DFT results

cesium peroxide (CsO) [Immm], ε_biax = -1% in the (100) plane by HSE06@PBE -> theoretical smallest valence-to-conduction band gap at the same k-point 3.512 eV
KCrSSe [R3m] by PET-OMat-S (machine-learned potential) -> bulk modulus B 49 GPa
SnSi5C6 [C2] by LDA -> theoretical smallest valence-to-conduction band gap at the same k-point 1.490 eV
ordered InTe0.5S0.5 [Fmmm], ε_biax = -1% in the (001) plane by r2SCAN -> lattice parameter along the a axis 6.915 Å, cell parameter along the b axis 11.63 Å, c-axis lattice parameter 11.86 Å, ρ 5.424 g cm⁻³, average nearest-neighbor distance 2.818 Å, shortest Te–neighbor distance in the first coordination shell 2.806 Å
Th2Zn17 [R-3m] by PBEsol -> density of states within about 0.4 eV of the Fermi energy 0.254 states/eV per atom
ordered Ga1.5Al0.5O3 [Cm], ε_biax = -1.6% in the (001) plane by PET-OMat-S (machine-learned potential) -> average volume per atom 10.5 Å3/atom
silica (SiO2) [Imma], (100)-plane biaxial strain: +1.6%, cell clamped out of plane by r2SCAN (remark: without LO-TO splitting) -> highest phonon wavenumber at q = 0 (without LO–TO splitting) 1206 cm⁻¹ [experiment: unstrained SiO2 (P42/mnm): highest zone-centre phonon 966.2 cm⁻¹ (Raman)]
InGa2Al3N6 [P31m] by r²SCAN+D3(BJ) -> theoretical bandgap energy 2.68 eV
15R-SiC [R3m], -1.2% biaxial strain in the (0001) plane by revTPSS -> hole effective mass (harmonic mean over directions) 0.718 m₀, elastic strain energy 5.942 meV/atom, mean in-plane stress (negative in compression) -7.579 GPa [experiment: unstrained SiC (6H, P63mc): hole mass 1 m_e]
ordered Ge1.5Si1.5N4 [P-6], ε_biax = -2% in the (0001) plane by PBEsol -> hole effective mass (harmonic mean over directions) 1.278 m₀, elastic strain energy 13.67 meV/atom, mean in-plane stress (negative in compression) -9.547 GPa
chalcopyrite zinc germanium arsenide, ε_biax = -1.5% in the (110) plane by PBEsol -> average volume per atom 22.0 Å3/atom [experiment: unstrained ZnGeAs2 (I-42d): volume 22.40 Å³/atom (diffraction)]
SnBi4Te7 [P-3m1] by rev-vdW-DF2 -> hole effective mass (harmonic mean over directions) 0.080 m₀
ordered Cd0.5Hg0.5Se0.5Te0.5 [P3m1] by PBE -> formation energy per atom -0.35 eV per atom
Al3As2Sb [Imm2] by r2SCAN (remark: doubtful) -> hole effective mass (harmonic mean over directions) 0.250 m₀
ordered Ge0.375Si0.625 [P3m1] by PET-MAD-S 1.6 (machine-learned potential) (remark: without LO-TO splitting) -> highest phonon wavenumber at q = 0 (without LO–TO splitting) 485 cm⁻¹
Ti4TaC5 [I4/mmm] by MACE-MPA-0 (machine-learned potential) (remark: without LO-TO splitting) -> highest phonon wavenumber at q = 0 (without LO–TO splitting) 642 cm⁻¹